tetragonal Rh1 W1 [P4/mmm] by PBEsol => volume 14.4 Å³/atom
Cu2SbTe [Amm2] by HSE06 => volume 21.7 Å³/atom
tetragonal Cu2 Hg1 Pb1 Te4 [I-42m] by PET-OMAD-S (machine-learned potential) => volume 30.4 Å³/atom
orthorhombic Al3 Au5 Pd1 Zr3 [Imm2] by HSE06 => volume 17.8 Å³/atom
orthorhombic Li2 O2 Pt1 [Immm] by PBEsol => volume 10.4 Å³/atom
monoclinic Al1 Au1 S2 [P2/c], +0.75% uniaxial strain along [001] by r2SCAN+rVV10 => volume 18.6 Å³/atom
cubic Y1 Zn3 [Pm-3m] by LDA => volume 17.6 Å³/atom [experiment: Y1 Zn3 (Pnma): volume = 18.62 Å³/atom (diffraction)]
ZrRuIrSi2 [I-4m2] by LDA => volume 15.0 Å³/atom